{"formula": "YTaO4", "sg": "P-4m2", "case": "at 3 GPa", "xc": "revTPSS", "volume per atom [Å3/atom]": 11, "expt.": "YTaO4 (P2/c) at ambient pressure: volume = 12.25 Å³/atom (diffraction)"}